DFT results

Task: estimate the mBEEF result for Bi2Pb2STe4 in R3m, #160.
Answer: hole effective mass (harmonic mean over directions) 0.756 m₀

Task: estimate the PBEsol result for AgCuHfNi in Pmmm, #47 (lattice parameters set to HfRhNiCu values).
Answer: mean density of states in a window of roughly ±0.2 eV centred on E_F 1.170 states/eV per atom, ⟨v_F⟩ 2.615 10⁵ m/s and largest atomic spin magnetic moment 0.000 μ_B

Q: What does HISS+SOC give for CuPSiTi in P4/nmm, #129 (lattice parameters set to ZrCuSiP values)?
A: The calculated electronic band gap is 0.00 eV.

Q: What does HSE06 give for BPt2 in P63/mmc, #194 (+2.25% (0001) biaxial strain)?
A: The calculated electronic band gap is 0.00 eV.

Task: estimate the HSE06 result for Ag2S2Sr in I4/mmm, #139.
Answer: calculated electronic band gap 1.55 eV

Q: What does vdW-DF3-opt2 give for NiSi2 in Fm-3m, #225?
A: The calculated electronic band gap is 0.00 eV.

Task: estimate the vdW-DF-cx result for ordered Hf0.5Zr0.5S2 in P2/m, #10.
Answer: calculated electronic band gap 0.86 eV

Q: What does HSE06 give for F2MnO2Sr2 in I4/mmm, #139 (remark: not the ground state; doubtful: the run may have ended in a false, metastable or unconverged electronic or spin state)?
A: The largest atomic spin magnetic moment is 2.729 μ_B.

Task: estimate the PET-OMAD-S (machine-learned potential) result for ScAlN2 in R3m (+3% biaxial strain in the (0001) plane).
Answer: elastic strain energy 20.64 meV/atom and average in-plane stress (tensile positive) 8.496 GPa

Task: estimate the HSE06 result for Al3NP2 in P3m1, #156 (-3% (0001) biaxial strain).
Answer: a-axis lattice constant 3.497 angstrom, lattice parameter c 9.088 angstrom, ρ_calc 2.707 g/cc, ⟨d_NN⟩ 2.104 angstrom, shortest Al nearest-neighbour distance 1.890 angstrom and longest center-to-vertex distance in the Al coordination polyhedron 2.338 angstrom

Q: What does HSE06 give for ScNi4Au in F-43m (+3.6% uniaxial strain along [111]) (remark: without LO-TO splitting)?
A: The highest Γ-point phonon frequency is 351 cm^-1.

Task: estimate the HSE06 result for HgMgS4Zn2 in R3m, #160.
Answer: calculated direct band gap 1.945 eV

Task: estimate the r²SCAN result for AlCTa3 in Cmcm, #63 (lattice parameters set to Ta3GaC values).
Answer: ⟨d_NN⟩ 2.275 angstrom and average Al-site bond length (8 nearest neighbors) 2.701 angstrom

Q: What does rVV10 give for Cl6Cu2Sn in R-3, #148 (remark: doubtful: the gap is so narrow that the bands may be inverted)?
A: The hole effective mass (harmonic mean over directions) is 3.505 m₀.

Q: What does SOGGA give for Ag2CdPt in P-6m2, #187?
A: The V/N is 16.5 Å^3/atom.

Q: What does PBEsol give for AuRbTe in P63/mmc, #194?
A: The calculated electronic band gap is 0.00 eV.

Task: estimate the GAM result for AlBi2Ga2InP2 in Amm2, #38.
Answer: enthalpy of formation 0.16 eV per atom

Task: estimate the r²SCAN result for ordered In0.8Al0.2N in R3m, #160 (under uniaxial strain of -3% in the [1-100] direction) (remark: without LO-TO splitting).
Answer: highest Γ-point phonon frequency 768 cm^-1

Q: What does LDA give for Al2GaN3 in P-3m1, #164 (under uniaxial strain of +1% in the [11-20] direction)?
A: The calculated direct band gap is 4.024 eV.
Measurements on Al2GaN3 (alloy, P63mc) find a band gap of 4.87 eV (film, optical transmittance and reflectance).

Q: What does BLYP give for In2O3 in P63/mmc, #194?
A: The calculated direct band gap is 0.486 eV.
In the lab, In2O3 (Ia-3) shows a band gap of 2.89 eV.

Q: What does r²SCAN give for AlCaOP in P63mc, #186 (lattice parameters set to CaAlAsO values)?
A: The ⟨d_NN⟩ is 2.078 angstrom and the average P-site bond length (3 nearest neighbors) is 2.407 angstrom.

Task: estimate the PBEsol result for Fe5SiAs in P4/mmm (-3% biaxial strain in the (001) plane).
Answer: ε_zz (z normal to the (001) plane) 6.245 %

Task: estimate the r²SCAN result for MgPt2ScY in I-4m2, #119 (+1.5% (001) biaxial strain).
Answer: ε_zz (z normal to the (001) plane) -1.348 %

Q: What does vdW-DF3-opt2 give for Al4InY in P-3m1, #164 (remark: doubtful: it includes the strain energy of another functional's geometry)?
A: The enthalpy of formation is -0.23 eV per atom.

Q: What does r²SCAN give for Au4La in I4/mmm, #139?
A: The enthalpy of formation is -0.63 eV per atom.

Task: estimate the r²SCAN result for Sr2As2O2S3 in C2/m.
Answer: d_avg (As site to first-shell neighbours) 1.742 angstrom

Q: What does r²SCAN give for AsGaIn5N5 in P3m1, #156?
A: The lowest ω_opt(Γ) (< 0 if imaginary) is 26.52 cm^-1.

Q: What does r²SCAN give for Ge3N2O3 in Cmcm, #63?
A: The lowest ω_opt(Γ) (< 0 if imaginary) is 13.69 cm^-1, the mean high-frequency relative permittivity is 4.766 and the isotropically averaged refractive index n(λ → ∞) is 2.183.

Task: estimate the r2SCAN+D3(BJ) result for RbInSbH in P3m1.
Answer: enthalpy of formation -0.41 eV per atom

Task: estimate the HSE06 result for Al3GeSr2 in R-3m, #166.
Answer: calculated electronic band gap 0.00 eV

Task: estimate the r²SCAN result for V2MoMn in F-43m.
Answer: V/N 13.0 Å^3/atom

Q: What does PBEsol give for Ag2S4TiZn in I-4, #82?
A: The enthalpy of formation is -0.69 eV per atom.